DFT (PBEsol) predicts that NbZr2CGe2 (I-4m2) has a density of 5.474 g/cm³, a mean nearest-neighbour distance of 2.322 Å, a length of lattice vector a of 3.740 Å, a c of 18.77 Å and an average distance from the Nb site to its 4 nearest neighbors of 2.498 Å.

DFT (PBEsol) gives Cs2F6FeNa (#225) (-1.5% biaxial strain in the (001) plane) a density of 4.697 g/cm³, a mean nearest-neighbour distance of 2.216 Å, a min. F–1NN distance of 1.963 Å, a maximum first-shell bond length around fluorine of 1.973 Å and a strain perpendicular to the (001) plane of 1.496 %.

DFT (PBEsol) gives rock salt tin(II) selenide (#225) a density of 6.230 g/cm³, a mean nearest-neighbour distance of 2.975 Å, a length of lattice vector a of 5.951 Å and an average distance from the Sn site to its 6 nearest neighbors of 2.975 Å. When it is measured, a = 6.02 Å (halite, 298 K). When SnSe (Pnma) is measured, the density is 6.179 g/cm³.

DFT (PBE) gives MoN2Ti (#164) a density of 7.214 g/cm³, a mean nearest-neighbour distance of 2.146 Å, a length of lattice vector a of 2.864 Å, a c of 5.569 Å and an average distance from the Ti site to its 6 nearest neighbors of 2.131 Å.

DFT (PBEsol) predicts that RbCd4P3 (R-3m) has a density of 5.325 g/cm³, a mean nearest-neighbour distance of 2.690 Å, a length of lattice vector a of 4.337 Å, a c of 36.06 Å and an average distance from the Rb site to its 12 nearest neighbors of 3.626 Å.

DFT (PBEsol) predicts that CoGa3 (#136) has a density of 7.282 g/cm³, a mean nearest-neighbour distance of 2.350 Å, a length of lattice vector a of 6.193 Å, a c of 6.377 Å and an average distance from the Co site to its 8 nearest neighbors of 2.402 Å. In the lab, CoGa3 (P42/mnm) shows a = 6.26, c = 6.48 Å (CoGa3 type, tP16).

r2SCAN meta-GGA predicts that C6Nb5Si (#157) has a density of 6.169 g/cm³, a mean nearest-neighbour distance of 2.030 Å, a length of lattice vector a of 6.262 Å, a c of 4.476 Å and an average distance from the Nb site to its 4 nearest neighbors of 2.156 Å.

DFT (PBE) predicts that titanium orthosilicate (#164) has a density of 1.882 g/cm³, a mean nearest-neighbour distance of 1.698 Å, a length of lattice vector a of 5.464 Å, a c of 9.551 Å and an average distance from the Ti site to its 4 nearest neighbors of 1.792 Å.

DFT (PBE) gives O2SnZn (#6) a density of 5.562 g/cm³, a mean nearest-neighbour distance of 2.082 Å, a length of lattice vector a of 4.941 Å, a b lattice parameter of 3.504 Å, a c of 11.18 Å and a cell angle beta (conventional cell) of 91.24 °.

r2SCAN meta-GGA gives hexagonal zinc telluride (#186) a density of 5.604 g/cm³, a mean nearest-neighbour distance of 2.647 Å, a length of lattice vector a of 4.312 Å, a c of 7.100 Å and an average distance from the Te site to its 4 nearest neighbors of 2.648 Å. Experimentally, ZnTe (P63mc) has a = 4.31, c = 7.09 Å (hexagonal high-temperature form, high-temperature form, above 430 C). Experimentally, ZnTe (F-43m) has a density of 5.51 g/cm³ (300 K).

DFT (PBE) gives potassium lutetium sulfide (#166) a density of 4.611 g/cm³, a mean nearest-neighbour distance of 2.832 Å, a length of lattice vector a of 3.968 Å, a c of 22.05 Å and an average distance from the Lu site to its 6 nearest neighbors of 2.713 Å. Experimentally, it has a = 3.949 Å (X-ray diffraction).

DFT (PBEsol) predicts that zirconium(IV) selenide (#14) has a density of 6.078 g/cm³, a mean nearest-neighbour distance of 2.648 Å, a length of lattice vector a of 6.291 Å, a b lattice parameter of 6.666 Å, a c of 6.562 Å and a cell angle beta (conventional cell) of 98.30 °. As measured, ZrSe2 (P-3m1) has a density of 5.47 g/cm³.

DFT (PBEsol) predicts that BaSrZr2O6 (P4/mmm) has a density of 5.815 g/cm³, a mean nearest-neighbour distance of 2.243 Å, a length of lattice vector a of 4.158 Å, a c of 8.315 Å and a minimum distance from Zr to any other atom of 2.055 Å.

DFT (PBE) predicts that L12 scandium trialuminide (#221) has a density of 3.027 g/cm³, a mean nearest-neighbour distance of 2.901 Å, a length of lattice vector a of 4.103 Å and an average distance from the Al site to its 12 nearest neighbors of 2.901 Å. Experiment gives it a density of 3.032 g/cm³ (X-ray density) and a = 4.103 Å (L12 ordered cubic, 300 K).

DFT (PBEsol) gives Hg3La (#221) (remark: doubtful) a density of 12.04 g/cm³. As measured, Hg3La (Ni3Sn type, hexagonal, P63/mmc) has a density of 12.3 g/cm³ (X-ray density, calculated from measured cell).

DFT (PBE) gives La2NiAlO6 (P4/mmm) a density of 6.824 g/cm³, a mean nearest-neighbour distance of 2.062 Å, a length of lattice vector a of 3.836 Å, a c of 7.596 Å and an average distance from the Ni site to its 6 nearest neighbors of 1.912 Å.